Calculated properties

| compound | symmetry | case | experimental value | method | result |
|---|---|---|---|---|---|
| In3GaAl2N6 | P3m1 | - | - | DFT-r2SCAN | lattice constant a 3.334 Å; lattice constant c 16.37 Å |
| rhombohedral Li3ZnSn | R3m, rhombohedral | - | - | DFT-PBE | lattice constant a 4.554 Å; lattice constant c 14.18 Å; density 4.008 g/cm³; mean distance to the nearest neighbour 2.756 Å; shortest distance between two atoms 2.737 Å |
| AlBN2 | Cm | - | - | rev-vdW-DF2 | lattice constant a 5.662 Å; lattice constant b 2.721 Å; lattice constant c 4.843 Å |
| BaLaCuBO5 | P4bm | - | a = 5.574, c = 7.505 Å (diffraction) | DFT-PBEsol | lattice constant a 5.517 Å; lattice constant c 7.500 Å; density 6.265 g/cm³; mean distance to the nearest neighbour 1.852 Å; mean distance from Ba to its 8 nearest neighbours 2.831 Å |
| rhombohedral Co3InSnS2 | R-3m, rhombohedral | - | a = 5.314 Å (rhombohedral) | DFT-PBEsol | lattice constant a 5.216 Å; lattice constant c 13.40 Å |
| trigonal W2Mo2S5Se3 | P3m1, trigonal | - | - | PBE+D3(BJ) | lattice constant a 3.198 Å; lattice constant c 24.68 Å |
| beta-silicon nitride | - | substitutional S on the N site (site 1 of 2), 1 in 16 | - | DFT-PBE | lattice constant a 7.770 Å; lattice constant c 2.984 Å; mean distance from the doped site to its 3 nearest neighbours 2.142 Å; change in volume per atom 4.918 % |
| rock-salt ZrN | Fm-3m | - | a = 4.575 Å, density 7.09 g/cm³ (fcc) | DFT-PBE | lattice constant a 4.596 Å; density 7.201 g/cm³; mean distance to the nearest neighbour 2.298 Å; mean distance from N to its 6 nearest neighbours 2.298 Å |
| monoclinic NiPtCo2O4 | P2/m, monoclinic | - | - | DFT-PBE | lattice constant a 4.888 Å; lattice constant b 2.835 Å; lattice constant c 6.066 Å; density 8.937 g/cm³; mean distance to the nearest neighbour 1.899 Å; mean distance from Ni to its 2 nearest neighbours 1.894 Å |
| rhombohedral Sc2CO | R-3m, rhombohedral | - | - | DFT-r2SCAN | lattice constant a 3.243 Å; lattice constant c 15.88 Å |
| Ni7Pt | Fm-3m | - | - | DFT-PBE | lattice constant a 7.186 Å |
| trigonal PbGeCSi | P3m1, trigonal | substitutional As on the Si site (4-fold site), under -2.4% of biaxial strain in the (0001) plane, 25% As | - | DFT-PBEsol | lattice constant a 3.727 Å; lattice constant c 13.01 Å; mean distance from the doped site to its 4 nearest neighbours 2.467 Å; change in volume per atom 3.058 % |
| tetragonal BaScO2F | P4/mmm, tetragonal | - | - | DFT (LDA) | lattice constant a 4.106 Å; lattice constant c 4.084 Å; density 5.627 g/cm³; mean distance to the nearest neighbour 2.217 Å; mean distance from Sc to its 6 nearest neighbours 2.049 Å |
| NaCl-type strontium sulphide | - | substitutional Ba on the Sr site, 1 in 16 | - | DFT-PBE | lattice constant a 6.087 Å; mean distance from the doped site to its 6 nearest neighbours 3.114 Å; change in volume per atom 1.311 % |
| Sc2InAl2N5 | C2/m | S substituting for N (next to 1 Al, 2 In and 3 Sc), 1 in 15 | - | DFT-PBEsol | lattice constant a 10.27 Å; lattice constant b 3.129 Å; lattice constant c 7.725 Å; mean distance from the doped site to its 6 nearest neighbours 2.420 Å; change in volume per atom 4.102 % |
| triclinic InGa3P3As | P1, triclinic | - | - | DFT-r2SCAN | lattice constant a 3.964 Å; lattice constant b 6.881 Å; lattice constant c 6.886 Å; density 4.609 g/cm³; mean distance to the nearest neighbour 2.388 Å; mean distance from As to its 4 nearest neighbours 2.463 Å |
| monoclinic In3Ga2P3As2 | Cm, monoclinic | - | - | DFT-PBE | lattice constant a 13.77 Å; lattice constant b 4.146 Å; lattice constant c 10.18 Å; density 4.774 g/cm³; mean distance to the nearest neighbour 2.469 Å; β of the conventional cell 119.5 ° |
| tetragonal ordered Mg0.5Zn0.5O | P-4m2, tetragonal | substitutional In on the Zn site, 1 in 8 | - | DFT-PBE | lattice constant a 3.306 Å; lattice constant c 4.608 Å; mean distance from the doped site to its 4 nearest neighbours 2.125 Å; change in volume per atom 2.811 % |
| tetragonal Ti4AgCu | P4/mmm, tetragonal | - | - | DFT-PBEsol | lattice constant a 2.902 Å; lattice constant c 11.18 Å; density 6.399 g/cm³; mean distance to the nearest neighbour 2.738 Å; shortest distance between two atoms 2.669 Å |
| Pb4S3Se | R-3m | As substituting for S (site 2 of 2), 1 in 12 | - | DFT-PBE | lattice constant a 4.274 Å; lattice constant c 42.11 Å; mean distance from the doped site to its 6 nearest neighbours 2.986 Å; change in volume per atom -0.252 % |
| trigonal Hf2ZrC3 | P-3m1, trigonal | - | - | DFT-PBEsol | lattice constant a 3.276 Å; lattice constant c 8.024 Å; density 10.78 g/cm³; mean distance to the nearest neighbour 2.314 Å; shortest distance between two atoms 2.311 Å |
| monoclinic ZrWS4 | Pc, monoclinic | substitutional Sb on the S site (next to 5 S, 2 W and 2 Zr), 12.5% Sb | - | DFT-r2SCAN | lattice constant a 6.154 Å; lattice constant b 6.334 Å; lattice constant c 6.500 Å; mean distance from the doped site to its 9 nearest neighbours 3.039 Å; change in volume per atom 6.675 % |
| wurtzite AlSb | P63mc | - | AlSb (F-43m): density 4.26 g/cm³ (300 K) | DFT-r2SCAN | lattice constant a 4.358 Å; lattice constant c 7.184 Å; density 4.180 g/cm³; mean distance to the nearest neighbour 2.675 Å; shortest distance between two atoms 2.675 Å |
| trigonal Cd3Se2Te | P3m1, trigonal | substitutional As on the Te site, 1 in 4 | - | DFT-r2SCAN | lattice constant a 4.385 Å; lattice constant c 10.91 Å; mean distance from the doped site to its 4 nearest neighbours 2.601 Å; change in volume per atom -2.100 % |